ordered Ni3Ge0.5Si0.5 in P4/mmm was studied in the RPA on formation and cohesion (on r2SCAN's orbitals), where its formation energy by the RPA equals -0.30 eV per atom and its cohesive energy by the RPA equals 4.54 eV per atom.

Cs2CaTe2 in Ibam was studied in the RPA on formation and cohesion (on r2SCAN's orbitals), where its formation energy by the RPA equals -1.47 eV per atom.

Within the RPA on formation and cohesion (on r2SCAN's orbitals), Pd7In5 in Immm (remark: from fcc In) is found to have a formation energy by the RPA of -0.59 eV per atom.

ordered CuI0.5Br0.5 in I-42d was studied in the RPA on formation and cohesion (on r2SCAN's orbitals), where its formation energy by the RPA equals -0.39 eV per atom and its cohesive energy by the RPA equals 2.61 eV per atom.

Within the RPA on formation and cohesion (on r2SCAN's orbitals), BC8N in Cc is found to have a formation energy by the RPA of -0.20 eV per atom and a cohesive energy by the RPA of 6.92 eV per atom.

Within the RPA on formation and cohesion (on r2SCAN's orbitals), BaB3C2N in C2 is found to have a formation energy by the RPA of -0.64 eV per atom and a cohesive energy by the RPA of 6.00 eV per atom.

Within the RPA on formation and cohesion (on r2SCAN's orbitals), ScNiCuAl in F-43m is found to have a formation energy by the RPA of -0.50 eV per atom and a cohesive energy by the RPA of 4.17 eV per atom.

Within the RPA on formation and cohesion (on r2SCAN's orbitals), BaClF5 in I4/mcm is found to have a formation energy by the RPA of -1.97 eV per atom and a cohesive energy by the RPA of 2.91 eV per atom.

InAlSi2S6 in P1 was studied in the RPA on formation and cohesion (on r2SCAN's orbitals) (remark: from fcc In), where its formation energy by the RPA equals -0.90 eV per atom.

Y3ScP4 in Pm-3m was studied in the RPA on formation and cohesion (on r2SCAN's orbitals), where its formation energy by the RPA equals -1.75 eV per atom and its cohesive energy by the RPA equals 5.51 eV per atom.

Within the RPA on formation and cohesion (on r2SCAN's orbitals), β-diboron trioxide in Cmc21 is found to have a formation energy by the RPA of -2.58 eV per atom and a cohesive energy by the RPA of 6.29 eV per atom. As measured, B2O3 (hexagonal, P3121) has a formation enthalpy of -1272.8 kJ/mol (298 K) and a cohesive energy of 6.4718 eV per atom (0 K).

Within the RPA on formation and cohesion (on r2SCAN's orbitals), BaIn2 in Imma (remark: from fcc In) is found to have a formation energy by the RPA of -0.57 eV per atom.

P2O5 (phosphoric anhydride) in Fdd2 was studied in the RPA on formation and cohesion (on r2SCAN's orbitals), where its formation energy by the RPA equals -2.08 eV per atom and its cohesive energy by the RPA equals 4.79 eV per atom. In the lab, it shows a formation enthalpy of -3096 kJ/mol for P4O10 (orthorhombic, 298 K). In the lab, P2O5 (phase not stated) shows a cohesive energy of 3385.8 kJ/mol (atomization enthalpy from thermochemical formation enthalpies).

Within the RPA on formation and cohesion (on r2SCAN's orbitals), Ni6AlSi in P4/mmm is found to have a formation energy by the RPA of -0.38 eV per atom and a cohesive energy by the RPA of 4.53 eV per atom.

alpha-quartz germanium(IV) oxide was studied in the RPA on formation and cohesion (on r2SCAN's orbitals), where its formation energy by the RPA equals -1.83 eV per atom and its cohesive energy by the RPA equals 4.76 eV per atom. When GeO2 (P3121) is measured, the formation enthalpy is -550 kJ/mol (298 K, thermochemical tables) and the cohesive energy is 4.9094 eV per atom (hexagonal, 0 K).

Sb2TeS2O14 in C2/m was studied in the RPA on formation and cohesion (on r2SCAN's orbitals), where its formation energy by the RPA equals -1.21 eV per atom and its cohesive energy by the RPA equals 3.71 eV per atom.